Computed values

formula & space group & system & method & volume [Å³ per atom] & measured \\
\hline
Cs2Cd2PBi & P4mm & - & TM & 32.7 & - \\
Ba2Ga7Sn & P-4m2 & - & optPBE-vdW & 24.7 & - \\
Nb$_2$MoO$_6$ & P-31c, No. 163 & - & PET-OMAD-S (machine-learned potential) & 11.2 & - \\
Cd$_3$Mg$_2$Se$_4$Te & Imm2, No. 44 & - & PBE0-1/3 & 28.8 & - \\
Ir5GaAl4 & P4/mmm & - & r²SCAN & 13.5 & - \\
Pt7Al & Fm-3m & at 6 GPa & r2SCAN+SOC & 14.7 & - \\
gallium orthoniobate & C2/m, No. 12 & +0.75% uniaxial strain along [100] & HSE & 12.4 & unstrained GaNbO4 (C2): volume 12.59 Å³/atom (diffraction) \\
LiS$_8$ & Cm, No. 8 & - & r²SCAN & 22.1 & - \\
Ba$_2$PtCu & R3m, No. 160 & -2.25% biaxial strain in the (0001) plane & r2SCAN+SOC & 35.6 & - \\
β-BaCu$_2$S$_2$ & - & -0.75% uniaxial strain along [110] & PET-MAD-S 1.6 (machine-learned potential) & 19.0 & unstrained BaCu2S2 (Pnma): volume 19.51 Å³/atom (diffraction) \\
Nb$_2$Co$_2$SiGe & P-4m2, No. 115 & - & GGA-PBEsol & 14.7 & - \\
Fe$_9$CoPt$_2$ & C2/m, No. 12 & +1.5% biaxial strain in the (001) plane & SevenNet-l3i5 (machine-learned potential) & 12.9 & - \\
NbSeSH & R3m & - & HSE06+D3 & 15.6 & - \\
Ti$_5$Co$_4$Al & P4/mmm, No. 123 & - & GGA-PBEsol & 13.4 & - \\
ZnSbP & P3m1, No. 156 & - & MACE-MPA-0 (machine-learned potential) & 20.8 & - \\
CrSn12 & Im-3 & - & r²SCAN & 26.4 & - \\
C6H6IN & P21/m & - & r2SCAN+D3(BJ) & 11.7 & - \\
zircon-type ytterbium orthoarsenate & - & -1.5% uniaxial strain along [001] & GGA-PBEsol & 12.5 & unstrained YbAsO4 (I41/amd): volume 12.64 Å³/atom (293 K, diffraction) \\
silicon ditelluride & Pa-3, No. 205 & +1.6% uniaxial strain along [111] & HSE & 25.5 & - \\
Fr$_2$SnH$_6$ & P-3m1, No. 164 & - & PET-MAD-S 1.6+D3(BJ) (machine-learned potential) & 20.6 & - \\
tungsten trisulphide & Pm-3m, No. 221 & - & rSCAN & 25.3 & - \\
beta-cristobalite silicon dioxide & I-42d, No. 122 & - & HSE & 15.5 & SiO2 (P3221): volume 12.57 Å³/atom (diffraction) \\
TiCo$_6$Pt$_5$ & Cmmm, No. 65 & - & GGA-PBEsol & 12.8 & - \\
PtAuAs$_2$ & P-3m1, No. 164 & - & MS2 & 18.7 & - \\